Compound & Symmetry & System & Method & Remark & Volume [Å³ per atom] & lab value \\
\hline
AuPd$_3$ & Cmmm & under 1.5 GPa & r²SCAN & - & 15 & - \\
C$_6$H$_{11}$I$_3$N$_2$O & P2$_1$/c & under 2 GPa & HSE06 & - & 13 & C6H11I3N2O (P21/c) at ambient pressure: volume = 13.64 Å³/atom (150 K, diffraction) \\
HfTaGe & P4/nmm & under 2.5 GPa & PBEsol & - & 18 & - \\
Cd$_3$S$_2$Te & Cm & ordered Imm2 structure & PBEsol & doubtful: it relaxed to a cell whose proportions differ from the given one's by over 8% & 28 & - \\
Cu$_2$ZnGeTe$_4$ & Ama2 & ε_[010] = +1.5%, uniaxial & r²SCAN & - & 27 & - \\
hafnium pentatelluride (HfTe$_5$) & Cmcm & ε_[100] = -4.5%, uniaxial & rev-vdW-DF2 & - & 32 & unstrained HfTe5 (Cmcm): volume = 32.95 Å³/atom (diffraction) \\
AgInGa$_5$ & P4/mmm & -2.4% isotropic strain within the (110) plane & PBEsol & - & 19 & - \\
C$_2$H$_6$N$_{10}$O$_2$ & P$\bar{1}$ & under 3 GPa & rVV10 & - & 8 & C2H6N10O2 (P-1) at ambient pressure: volume = 8.73 Å³/atom (153 K, diffraction) \\
Sc$_3$BP$_4$ & R3m & - & PBEsol & - & 21 & - \\
In2Al4AsPSb4 & Cm & - & r²SCAN & - & 29 & - \\
ordered Zn$_{0.5}$Cd$_{0.5}$S$_{0.5}$Se$_{0.25}$Te$_{0.25}$ & C2 & - & r²SCAN & - & 25 & - \\
PbBeSTe & I$\bar{4}$m2 & - & r²SCAN & - & 25 & - \\
TiIrGe & Pnma & - & PBEsol & - & 15 & - \\
V$_3$N & P$\bar{6}$m2 & - & MACE-MPA-0 (machine-learned potential) & - & 12 & - \\
CdInAsS & R3m & - & LDA & - & 26 & - \\
PdAu$_2$ & C2/m & ε_[010] = -1.2%, uniaxial & MACE-MPA-0 (machine-learned potential) & - & 17 & - \\
ScBiO$_4$ & Cmmm & under 4 GPa & r²SCAN & - & 13 & - \\
Co$_2$PtAl$_3$ & Cmmm & - & MACE-MPA-0 (machine-learned potential) & doubtful: it relaxed to a cell whose proportions differ from the given one's by over 8% & 13 & - \\
Au$_6$CdBi & Pmm2 & - & r²SCAN & - & 19 & - \\
In$_6$GaBi & P4/mmm & +1.5% isotropic strain within the (100) plane & r²SCAN & - & 27 & - \\
SnSeTe & I212121 & - & PBEsol & doubtful: it relaxed to a cell whose proportions differ from the given one's by over 8% & 33 & - \\
Rh$_7$Al & Fm$\bar{3}$m & -0.75% isotropic strain within the (001) plane & BEEF-vdW & - & 14 & - \\
MgPtGa & P$\bar{6}$2m & - & PBEsol & - & 17 & - \\
TaNb$_2$WSe$_8$ & Imm2 & - & GFN1-xTB (tight binding) & - & 18 & - \\